{"compound": "rhombohedral ordered Ge0.2Si0.8C", "space_group": "R3m, no. 160", "method": "GFN1-xTB (tight binding)", "atomic volume [Å^3/atom]": 11.5}
{"compound": "tetragonal NaMgP", "space_group": "P4/nmm, no. 129", "method": "PET-MAD-S 1.6 (machine-learned potential)", "atomic volume [Å^3/atom]": 21.2}
{"compound": "orthorhombic barium disilicide", "method": "PET-OMat-S (machine-learned potential)", "atomic volume [Å^3/atom]": 29.7, "expt.": "volume 29.03 Å³/atom (diffraction)"}
{"compound": "orthorhombic KSnI2Br", "space_group": "Amm2, no. 38", "method": "DFT (PBEsol)", "atomic volume [Å^3/atom]": 44.1}
{"compound": "rhombohedral La5YO9", "space_group": "R3, no. 146", "system": "+2.4% biaxial strain in the (0001) plane", "method": "DFT (PBE)", "atomic volume [Å^3/atom]": 16.4}
{"compound": "lonsdaleite (carbon)", "space_group": "P6_3/mmc, no. 194", "method": "PET-MAD-S 1.6+D3(BJ) (machine-learned potential)", "atomic volume [Å^3/atom]": 5.6, "expt.": "volume 5.56 Å³/atom (diffraction)"}
{"compound": "orthorhombic CsCu2Cl3", "space_group": "Cmcm, no. 63", "method": "DFT (r2SCAN)", "atomic volume [Å^3/atom]": 26.3, "expt.": "volume 26.35 Å³/atom (diffraction)"}
{"compound": "cubic Rb3Bi", "space_group": "Fm-3m, no. 225", "method": "DFT-LDA", "atomic volume [Å^3/atom]": 40.9}